First-principles data

DFT (PBEsol) gives cubic BAs [F-43m] a lattice constant a of 4.769 Å, a density of 5.252 g/cm³, a mean distance to the nearest neighbour of 2.065 Å, a shortest distance from As to its first shell of neighbours of 2.065 Å and a longest distance from As to its first shell of neighbours of 2.065 Å. As measured, it has a = 4.777 Å (cubic, 298 K) and a density of 5.22 g/cm³ (zincblende, 300 K).
DFT (PBEsol) gives rhombohedral elemental antimony (ε_[1-100] = -1%, uniaxial) a lattice constant a of 4.291 Å, a lattice constant c of 11.11 Å, a density of 6.804 g/cm³, a mean distance to the nearest neighbour of 2.913 Å, a shortest distance from Sb to its first shell of neighbours of 2.913 Å and a longest distance from Sb to its first shell of neighbours of 3.300 Å. In the lab, unstrained Sb (metallic, hexagonal, R-3m) shows a density of 6.684 g/cm³. In the lab, unstrained Sb (trigonal, R-3m) shows a = 4.307, c = 11.273 Å.
DFT (PBEsol) gives hexagonal zinc monoselenide (at a pressure of 1 GPa) a lattice constant a of 3.960 Å, a lattice constant c of 6.510 Å, a density of 5.424 g/cm³, a mean distance to the nearest neighbour of 2.429 Å, a shortest distance from Zn to its first shell of neighbours of 2.429 Å and a longest distance from Zn to its first shell of neighbours of 2.433 Å. Experiment gives ZnSe (wurtzite, P63mc) at ambient pressure a = 4.01, c = 6.54 Å and a density of 5.26 g/cm³ (300 K).
DFT (PBEsol) gives Pt2Al3 [P-3m1] a lattice constant a of 4.207 Å, a lattice constant c of 5.178 Å, a density of 9.856 g/cm³, a mean distance to the nearest neighbour of 2.512 Å, a shortest distance from Al to its first shell of neighbours of 2.497 Å and a longest distance from Al to its first shell of neighbours of 3.041 Å. In the lab, it shows a = 4.209 Å (hexagonal). In the lab, Pt2Al3 (phase not stated) shows a density of 9.862 g/cm³ (phase stable below 1794 K, X-ray).
DFT (PBEsol) gives hexagonal InGaO3 [P63/mmc] (-0.8% uniaxial strain along [0001]) a lattice constant a of 3.337 Å, a lattice constant c of 11.97 Å, a density of 6.691 g/cm³, a mean distance to the nearest neighbour of 1.989 Å, a shortest distance from Ga to its first shell of neighbours of 1.927 Å and a longest distance from Ga to its first shell of neighbours of 1.951 Å. Measurements on unstrained InGaO3 (P63/mmc) find a = 3.31, c = 12.039 Å (database record of J. Inorg. Nucl. Chem. 30).
DFT (PBEsol) predicts that cristobalite-like germanium(IV) selenide [I-42d] has a lattice constant a of 5.792 Å, a lattice constant c of 9.607 Å, a density of 4.751 g/cm³ and a mean distance to the nearest neighbour of 2.377 Å. Experiment gives it a = 5.731, c = 9.691 Å (powder X-ray diffraction). Experiment gives GeSe2 (layered, α-GeS2 type, P21/c) a density of 4.39 g/cm³.
DFT (PBEsol) predicts that antifluorite Li2S [Fm-3m] (-2% uniaxial strain along [111]) has a lattice constant a of 5.632 Å, a density of 1.709 g/cm³, a mean distance to the nearest neighbour of 2.412 Å, a shortest distance from Li to its first shell of neighbours of 2.412 Å, a longest distance from Li to its first shell of neighbours of 2.448 Å and a mean transverse strain of 0.385 %. Measurements on unstrained Li2S (Fm-3m) find a density of 1.7 g/cm³. Measurements on unstrained Li2S (antifluorite, Fm-3m) find a = 5.708 Å.
DFT (PBEsol) predicts that GaAlP2 [P-4m2] has a lattice constant a of 3.857 Å, a lattice constant c of 5.447 Å, a density of 3.251 g/cm³, a mean distance to the nearest neighbour of 2.361 Å, a shortest distance from Ga to its first shell of neighbours of 2.360 Å and a longest distance from Ga to its first shell of neighbours of 2.360 Å.
DFT (PBEsol) gives KZnAs [P6_3/mmc] (ε_[0001] = +0.5%, uniaxial) a lattice constant a of 4.195 Å, a lattice constant c of 10.21 Å, a density of 3.827 g/cm³, a mean distance to the nearest neighbour of 2.788 Å, a shortest distance from As to its first shell of neighbours of 2.422 Å and a longest distance from As to its first shell of neighbours of 2.422 Å. As measured, unstrained KZnAs (P63/mmc) has a = 4.23, c = 10.234 Å (diffraction).
DFT (PBEsol) gives L12 scandium trialuminide [Pm-3m] (at a pressure of 20 GPa) a lattice constant a of 3.863 Å, a density of 3.626 g/cm³, a mean distance to the nearest neighbour of 2.732 Å, a shortest distance from Al to its first shell of neighbours of 2.732 Å, a longest distance from Al to its first shell of neighbours of 2.732 Å and a change in volume of -14.65 %. As measured, ScAl3 (L12 ordered cubic, Pm-3m) at ambient pressure has a = 4.103 Å (300 K). As measured, ScAl3 (Pm-3m) at ambient pressure has a density of 3.032 g/cm³ (X-ray density).
DFT (PBEsol) gives B32 lithium aluminide a lattice constant a of 6.320 Å, a density of 1.785 g/cm³, a mean distance to the nearest neighbour of 2.737 Å, a shortest distance from Al to its first shell of neighbours of 2.737 Å and a longest distance from Al to its first shell of neighbours of 2.737 Å. Measurements on it find a = 6.37 Å (δ, cubic) and a density of 1.725 g/cm³ (δ, cubic).
DFT (PBEsol) predicts that fluorite cadmium difluoride [Fm-3m] (at a pressure of 3 GPa) has a lattice constant a of 5.350 Å, a density of 6.524 g/cm³, a mean distance to the nearest neighbour of 2.317 Å, a shortest distance from Cd to its first shell of neighbours of 2.317 Å, a longest distance from Cd to its first shell of neighbours of 2.317 Å and a change in volume of -2.533 %. In experiments on CdF2 (Fm-3m) at ambient pressure, a = 5.388 Å and the density is 6.39 g/cm³.
DFT (PBEsol) gives ScAlN2 [P4/nmm] a lattice constant a of 3.063 Å, a lattice constant c of 8.419 Å, a density of 4.203 g/cm³ and a mean distance to the nearest neighbour of 2.015 Å.
DFT (PBEsol) predicts that CaCd2Sb2 [P-3m1] has a lattice constant a of 4.640 Å, a lattice constant c of 7.484 Å, a density of 6.049 g/cm³ and a mean distance to the nearest neighbour of 2.932 Å. Measurements on it find a = 4.649, c = 7.597 Å (diffraction).
DFT (PBEsol) predicts that GeSiC2 [P-4m2] has a lattice constant a of 3.156 Å, a lattice constant c of 4.454 Å, a density of 4.668 g/cm³ and a mean distance to the nearest neighbour of 1.915 Å.
DFT (PBEsol) gives SrBe2N2 [I4/mcm] a lattice constant a of 5.601 Å, a lattice constant c of 7.456 Å, a density of 3.796 g/cm³ and a mean distance to the nearest neighbour of 1.858 Å. In experiments on it, a = 5.621, c = 7.551 Å (diffraction).
DFT (PBEsol) gives columbium [Im-3m] (at a pressure of 3 GPa) a lattice constant a of 3.255 Å, a density of 8.946 g/cm³, a mean distance to the nearest neighbour of 2.819 Å, a shortest distance from Nb to its first shell of neighbours of 2.819 Å, a longest distance from Nb to its first shell of neighbours of 2.819 Å and a change in volume of -1.551 %. Experimentally, Nb (Im-3m) at ambient pressure has a density of 8.57 g/cm³ (at STP). Experimentally, Nb (body-centred cubic, Im-3m) at ambient pressure has a = 3.3 Å (300 K, X-ray diffraction).
r2SCAN meta-GGA predicts that ZrSiC2 [R3m] (at 10 GPa) has a lattice constant a of 3.241 Å, a lattice constant c of 16.68 Å, a density of 4.707 g/cm³, a mean distance to the nearest neighbour of 1.941 Å, a shortest distance from Si to its first shell of neighbours of 1.862 Å and a longest distance from Si to its first shell of neighbours of 1.950 Å.
DFT (PBEsol) gives cadmium metaarsenate [P-31m] a lattice constant a of 4.898 Å, a lattice constant c of 4.889 Å, a density of 5.855 g/cm³, a mean distance to the nearest neighbour of 1.910 Å, a shortest distance from Cd to its first shell of neighbours of 2.312 Å and a longest distance from Cd to its first shell of neighbours of 2.312 Å. In the lab, it shows a = 4.827, c = 4.866 Å (293 K, diffraction).
DFT (PBEsol) gives AuGa2 [Fm-3m] a lattice constant a of 6.086 Å, a density of 9.914 g/cm³, a mean distance to the nearest neighbour of 2.635 Å and a mean distance from Ga to its 4 nearest neighbours of 2.635 Å. Measurements on it find a = 6.076 Å (C1).
DFT (PBEsol) predicts that hcp Al [P63/mmc] has a lattice constant a of 2.817 Å, a lattice constant c of 4.753 Å, a density of 2.744 g/cm³, a mean distance to the nearest neighbour of 2.817 Å and a mean distance from Al to its 12 nearest neighbours of 2.848 Å. When Al (fcc, Fm-3m) is measured, the density is 2.7 g/cm³.
DFT (PBEsol) gives CoCuAl3 [P3m1] a lattice constant a of 4.038 Å, a lattice constant c of 4.893 Å, a density of 4.889 g/cm³ and a mean distance to the nearest neighbour of 2.409 Å.
DFT (PBEsol) predicts that metallic silver [Fm-3m] has a lattice constant a of 4.053 Å, a density of 10.76 g/cm³ and a mean distance to the nearest neighbour of 2.866 Å. As measured, it has a = 4.085 Å (fcc) and a density of 10.49 g/cm³ (cubic).
DFT (PBEsol) predicts that hexagonal indium mononitride (ε_[0001] = +1%, uniaxial) has a lattice constant a of 3.531 Å, a lattice constant c of 5.778 Å, a density of 6.857 g/cm³, a mean distance to the nearest neighbour of 2.161 Å, a shortest distance from In to its first shell of neighbours of 2.161 Å and a longest distance from In to its first shell of neighbours of 2.173 Å. In the lab, unstrained InN (P63mc) shows a = 3.533, c = 5.692 Å. In the lab, unstrained InN (wurtzite, P63mc) shows a density of 6810 kg/m³ (300 K).